| Formula | Symmetry | Case | Method | Remark | Ionization energy [eV] | lab value |
|---|---|---|---|---|---|---|
| (010)-oriented SnSi2 surface | Imm2 | 12.3 Å film, hydrogen-capped | r²SCAN | - | 4.60 | - |
| Sn3ZnO4 | Pmm2 | sheet, 2 layers | GGA-PBEsol | doubtful | 4.73 | - |
| InSbTe3 | R3m | atomically thin sheet, 1 layer | LDA | doubtful | 5.01 | - |
| (11-20)-oriented GaAl4PSb4 surface | R3m | 8.5 Å film | GGA-PBEsol | - | 4.93 | - |
| corundum-type In2O3 | R-3c | (0001) surface, 9.8 Å film | PBE+rVV10L | - | 6.45 | In2O3 (Ia-3): ionisation energy = 8.15 eV |
| WMoS4 | Pmma | sheet, 1 layer | HSE06@PBE | - | 5.98 | - |
| (110)-oriented rutile-type SiO2 surface | - | 6.0 Å film | HSE | - | 9.46 | SiO2 (amorphous): ionisation energy = 9.4 eV |
| As | - | tellurium on a lattice site (Te(As)) in a sheet, under +2% of biaxial strain in its plane, 1 in 32 | HSE06+D3(BJ) | - | 4.01 | - |
| (110)-oriented zinc-blende CdS surface | - | 10.3 Å film | GGA-PBEsol | - | 5.94 | CdS (phase not stated): ionisation energy = 6.7 eV (single crystal, (110) face, 1x1 surface) |
| tetragonal BaO2 | I4/mmm | (110) surface, 10.7 Å film | r²SCAN | - | 3.34 | - |
| BiSbTe3 | - | sheet | SCAN | - | 5.19 | - |
| GaAlN2 | P4/mmm | (110) surface, 16.6 Å film | optB88-vdW | - | 4.59 | - |
| YBi2SbS6 | Cm | atomically thin sheet, 2 layers | HSE06@PBE | doubtful | 6.00 | - |
| 3R-GaSe | - | atomically thin sheet, 3 layers | r2SCAN+D4 | - | 5.53 | GaSe (P-6m2): ionisation energy = 5.4 eV (ultraviolet photoemission in ultrahigh vacuum) |
| Al2O3 | - | (0001) thin film, about 11 Å thick, with Sc for the outermost Al | GGA-PBE | - | 2.96 | - |
| Th2SeS5 | Pm | atomically thin sheet, 1 layer | r2SCAN+rVV10 | doubtful | 6.40 | - |